First-principles data

mTASK gives Fe$_3$TiZr$_2$ [#166] (remark: doubtful) a near-Fermi-level density of states (DOS, window half-width ≈ 0.2 eV) of 0.564 states/eV per atom, a spin polarisation near the Fermi level of 9.36 % and a maximum site-projected spin moment of 2.690 μB. DFT (LDA) gives Zr6NiIn2 [P-62m] a near-Fermi-level density of states (DOS, window half-width ≈ 0.4 eV) of 1.202 states/eV per atom. DFT-HSE06 gives ZnNi$_2$Sc$_3$ [#123] ((100) in-plane biaxial strain of +1.2%) a near-Fermi-level density of states (DOS, window half-width ≈ 0.2 eV) of 0.522 states/eV per atom, a total energy per atom referenced to zero strain of 1.778 meV atom⁻¹ and a mean in-plane stress (negative in compression) of 1.265 GPa. SevenNet-0 (machine-learned potential) predicts that CsLiTiF6 [P312] has a V/N of 18 Å³/atom. Experiment gives CsLiTiF6 (Pbcn) a volume of 15.73 Å³/atom (295 K, diffraction). r2SCAN+rVV10 predicts that SeS [#1] (remark: doubtful: it relaxed to a cell whose proportions differ from the given one's by over 8%) has a V/N of 26 Å³/atom. DFT-r2SCAN predicts that ZrTi3Si4 [Cm] (-1% uniaxial strain along [100]) has a V/N of 15 Å³/atom. vdW-DF-cx predicts that AgYTe$_2$ [#12] has a V/N of 28 Å³/atom. DFT-PBEsol gives zircon-type LuPO$_4$ [#141] a Hill-averaged shear modulus G$_H$ of 72.15 GPa, an E$_{VRH}$ of 187.7 GPa, an elastic constant C$_{11}$ of 293.8 GPa, an elastic constant C$_{12}$ of 32.66 GPa, an elastic constant C$_{13}$ of 104.1 GPa and an elastic constant C$_{33}$ of 381.8 GPa. When it is measured, the shear modulus is 73.3 GPa (Hill average of elastic constants measured by Brillouin scattering), the Young's modulus is 192.1 GPa (Hill average of elastic constants measured by Brillouin scattering), the C11 is 320 GPa (Brillouin scattering), the C12 is 36 GPa (Brillouin scattering), the C13 is 115 GPa (Brillouin scattering) and the C33 is 382 GPa (Brillouin scattering). DFT-HSE06 predicts that AlZn$_2$Mo [#123] has a lowest zone-centre optic mode frequency (negative when imaginary) of 170.4 cm⁻¹. DFT-HSE06 predicts that HfSeH$_2$ [#160] ((0001) in-plane biaxial strain of -2.25%) has a lowest zone-centre optic mode frequency (negative when imaginary) of 180.2 cm⁻¹. DFT-HSE06 gives AlGa$_2$PAs$_2$ [#119] (P = 0.5 GPa) a calculated energy gap of 2.1 eV. DFT-r2SCAN gives ordered MgS$_{0.5}$Te$_{0.5}$ [#156] an E − E(R3m) of -6.92 meV atom⁻¹. PET-OMat-S (machine-learned potential) predicts that Al$_4$YMg [#164] has an E$_f$ of -0.3 eV/atom. r2SCAN+SOC gives CuNaC$_2$ [#123] a V/N of 17 Å³/atom. r2SCAN+D3(BJ)-ATM gives K2LiScBr6 [I4/m] an ε$_∞$ (isotropic average) of 3.239, a n$_{avg}$ (long-wavelength limit, mean over directions) of 1.800 and a birefringence Δn (n$_e$ − n$_o$) of -0.006. AM05 predicts that MgCd4S2Se3 [Imm2] (remark: doubtful: it includes the strain energy of another functional's geometry) has an E$_f$ of -0.7 eV/atom. HSE06+BSE predicts that TaAlBa$_2$O$_6$ [#225] (P = 4 GPa) has a lowest direct exciton binding energy of 0.746 eV and a RI at 589 nm (incl. excitons) of 2.204. rVV10 gives Pt$_2$HfSe$_3$Te$_3$ [#156] a V/N of 26 Å³/atom. DFT-PBEsol gives RhMo [#123] (remark: without LO-TO splitting) a maximum zone-center phonon frequency (no LO-TO splitting) of 193 cm⁻¹. DFT-PBEsol predicts that Al$_2$Zn$_2$CaBa [#164] has an elastic constant C$_{33}$ of 69.85 GPa, an elastic constant C$_{44}$ of 23.14 GPa, a ν$_H$ of 0.217, a polycrystalline P-wave velocity of 4.581 km s⁻¹, a polycrystalline transverse sound velocity of 2.755 km s⁻¹ and a Θ$_D$ (elastic) of 312.9 K. WC predicts that VInCaF$_6$ [#149] (uniaxially strained by -0.75% along [0001]) has a maximum site-projected spin moment of 1.808 μB. DFT-PBEsol gives MnCaCs$_2$Br$_6$ [#164] a bulk modulus B of 11 GPa. DFT-PBEsol gives ZnHgMg$_2$S$_4$ [#121] a calculated energy gap of 1.7 eV. DFT-r2SCAN predicts that GaRhFeZr [#216] has an a of 6.152 Å, a theoretical density of 9.120 g/cm^3, an average distance from each atom to its closest neighbor of 2.664 Å, a shortest Zr–X distance (X in the first shell) of 2.664 Å and a longest Zr–neighbour distance in the first coordination sphere of 2.664 Å.